DFT results

CuNiSeTe [#160] was studied in PBEsol, where its average volume per atom equals 17 A^3/atom. Within TPSS, bcc antimony is found to have an average volume per atom of 27 A^3/atom. Measurements on Sb (R-3m) find a volume of 30.20 Å³/atom (diffraction). FeMoPSb [P3m1] was studied in MACE-MPA-0 (machine-learned potential), where its average volume per atom equals 16 A^3/atom. Within PBE+D3(BJ), ordered NbSe1.25Te0.75 [#156] is found to have an average volume per atom of 23 A^3/atom. CoNbSi2 [#47] was studied in PET-OMat-S (machine-learned potential), where its average volume per atom equals 13 A^3/atom. Within PBE, LiAg3Cl2Br2 [P4mm] (-2% uniaxial strain along [100]) is found to have an average volume per atom of 23 A^3/atom. Within LDA, SnPtS2Se2 [P2/m] is found to have an average volume per atom of 21 A^3/atom. Within rigid-ion Morse (force field), SnGe2O6 [C2] (P1 order with 33% unlike pairs) is found to have an average volume per atom of 18 A^3/atom. aluminum nitride (AlN) [#187] was studied in LDA, where its average volume per atom equals 9 A^3/atom. In experiments on AlN (P63mc), the volume is 10.43 Å³/atom (diffraction). In3P2As [#44] was studied in PET-OMat-S (machine-learned potential), where its average volume per atom equals 27 A^3/atom. Within PET-OMat-S (machine-learned potential), gamma''-iron mononitride is found to have an average volume per atom of 9 A^3/atom. Experiment gives it a volume of 9.99 Å³/atom (diffraction). Within PET-MAD-S 1.6 (machine-learned potential), InBr [Cmcm] (at 1.5 GPa) is found to have an average volume per atom of 30 A^3/atom. In experiments on InBr (Cmcm) at ambient pressure, the volume is 32.67 Å³/atom (diffraction). Within GFN1-xTB (tight binding), Ti7CN6 [#166] is found to have an average volume per atom of 9 A^3/atom. sigma-Ta2Al [#136] ([110] axis strained uniaxially by -0.5%) was studied in EAM (force field), where its average volume per atom equals 18 A^3/atom. In2B2P3As [Pmm2] (+0.75% biaxial strain in the (100) plane) was studied in PBEsol, where its average volume per atom equals 18 A^3/atom. Within PBE, HfZrTi2Si2Ge2 [Pm] (-1% biaxial strain in the (100) plane) is found to have an average volume per atom of 17 A^3/atom.